First-principles data

HgZn7SeTe7 in Pm, No. 6 by DFT (PBE) => conduction-band effective mass 0.07 m₀
ordered TiGe0.25Si1.75 in C2, No. 5 by WC => near-Fermi-level density of states (DOS, window half-width ≈ 0.4 eV) 0.351 states/eV per atom
InY2AlN4 in P-4m2, No. 115, +1% [100] uniaxial strain by DFT (PBE) => volume 15.2 Å³ per atom
MnCoF4 in Cmmm, No. 65, -0.8% [100] uniaxial strain by MACE-MPA-0 (machine-learned potential) => strain energy 0.310 meV atom⁻¹, σ (uniaxial, tension positive) -0.929 GPa
zinc-blende InAs by PBE0 => calculated energy gap 0.84 eV [experiment: band gap = 0.42 eV (at 2 K, by photoluminescence, on a single crystal)]
B1 PbTe, (111)-plane biaxial strain: +0.8% by GFN1-xTB (tight binding) => strain energy 0.897 meV atom⁻¹, direction-averaged in-plane stress σip (positive for tension) 0.571 GPa
normal spinel Mg2TiO4 by PET-OMat-S (machine-learned potential) => volume 10.8 Å³ per atom
Pb2SnTiO6 in R3m, -0.8% uniaxial strain along [0001] by DFT-LDA => hole effective mass (harmonic mean over directions) 0.827 m₀